First-principles data

## O4PtSn (Cmmm)
SevenNet-l3i5 (machine-learned potential) results
bulk modulus K: 199 GPa

## VIrCoSn (F-43m)
DFT-r2SCAN results
remark: doubtful: it includes the strain energy of another functional's geometry
heat of formation: -0.23 eV per atom

## Mg2O12Pd2SeTe (C2)
DFT-HSE06 results
mean atomic volume: 10.8 Å3/atom

## Ag2BeGeS4 (I-42m)
vdW-DF3-opt2 results
mean atomic volume: 19.5 Å3/atom

## NbO (Pm-3m), uniaxial [111] strain of +1.5%
SCAN results
computed E_gap: 0.00 eV
measured: unstrained NbO (Pm-3m): band gap 0 eV (a metal, no gap)

## Fe4Ni2PdPt (Cmmm), 10 GPa
MACE-MPA-0 (machine-learned potential) results
mean atomic volume: 12.2 Å3/atom

## In3Ga4P3Sb4 (R3m), +0.75% uniaxial strain along [0001]
PET-MAD-S 1.6 (machine-learned potential) results
mean atomic volume: 27.7 Å3/atom

## Ba2BiTaO6 (C2/m), -1% uniaxial strain along [100]
DFT-PBEsol results
computed minimum vertical band gap: 2.382 eV
measured: Ba2BiTaO6 (R-3): band gap 3.2 eV (film, 40 nm, optical absorption)

## MnCO3 (P2/c), spins up-up-down
DFT (LDA) results
magnetic moment: 0.33 μB/atom

## BaCaMnO4 (I4mm)
HISS results
magnetic moment: 0.00 μB/atom

## AuNi8RhV2 (P-4m2)
DFT-PBEsol results
average DOS within approximately ±0.4 eV of the Fermi level: 1.087 states/eV per atom

## ordered Ga2Te0.75Se0.25 (Amm2)
MACE-MPA-0 (machine-learned potential) results
heat of formation: -0.11 eV per atom

## ordered Hg0.2Mg0.4Zn0.4Se0.2Te0.8 (Cm)
DFT-PBEsol results
mean atomic volume: 30.1 Å3/atom

## MnN (I4/mmm), +2% isotropic strain within the (100) plane
DFT-PBEsol results
average DOS within approximately ±0.4 eV of the Fermi level: 0.505 states/eV per atom
highest spin moment of any atom: 2.872 μB
strain energy Es: 9.515 meV atom⁻¹
direction-averaged in-plane stress σip (positive for tension): 8.971 GPa
measured: unstrained MnN (theta-MnN, tetragonally distorted NaCl type, I4/mmm): ordered moment 3.3 μB (for Mn, 300 K, neutron powder diffraction)

## alpha-PbO2-type O2Sn, -4.5% isotropic strain within the (100) plane
DFT-HSE06 results
electron band mass: 0.23 m_e
measured: unstrained O2Sn (P42/mnm): electron mass 0.3 m_e (density-of-states)

## AuPt2 (Fd-3m), constrained to the Pt2Cu lattice
DFT-HSE06 results
average DOS within approximately ±0.2 eV of the Fermi level: 0.336 states/eV per atom

## CoCuNi2Pd4 (P4mm), +2% isotropic strain within the (001) plane
EAM (force field) results
strain energy Es: 3.146 meV atom⁻¹
direction-averaged in-plane stress σip (positive for tension): 1.770 GPa

## Pb4Se3SnTe2 (R3m), +1.5% isotropic strain within the (11-20) plane
GFN1-xTB (tight binding) results
strain energy Es: 5.812 meV atom⁻¹
direction-averaged in-plane stress σip (positive for tension): 2.054 GPa

## AsMnMo (P4/nmm)
DFT-HSE06 results
computed E_gap: 0.00 eV

## Pt2RhRu5 (P3m1), uniaxial [11-20] strain of +1.5%
DFT-r2SCAN results
a: 2.725 Å
c-axis length: 17.45 Å
theoretical density: 14.64 g/cm³
mean NN distance: 2.633 Å
distance from rhodium to the closest atom in its first coordination shell: 2.675 Å
distance from rhodium to the furthest atom in its first coordination sphere: 2.764 Å

## Ga5In2P5Sb2 (R3m)
DFT-HSE06 results
computed minimum vertical band gap: 0.354 eV

## ordered Si0.5Ge0.5 (P-4m2), +1.5% (100) biaxial strain, out-of-plane dimension fixed
r2SCAN-L results
median energy of optical transitions: 3.636 eV
strain energy Es: 5.845 meV atom⁻¹
direction-averaged in-plane stress σip (positive for tension): 3.127 GPa

## Cd3Mg2Se3TeS (Cm)
BEEF-vdW results
electron band mass: 0.14 m_e

## Ba2GaNbO6 (P4/mmm), uniaxial [100] strain of -2.4%
GW (G0W0 from PBEsol) results
computed minimum vertical band gap: 2.813 eV